Calculated properties

[PET-MAD-S 1.6 (machine-learned potential)] BaCrO4 [Cmcm, No. 63]: atomic volume = 17.9 Å^3/atom [experiment: BaCrO4 (Pnma): volume = 15.38 Å³/atom (diffraction)]
[TM] Hf3Pb [P63/mmc, No. 194]: atomic volume = 21.6 Å^3/atom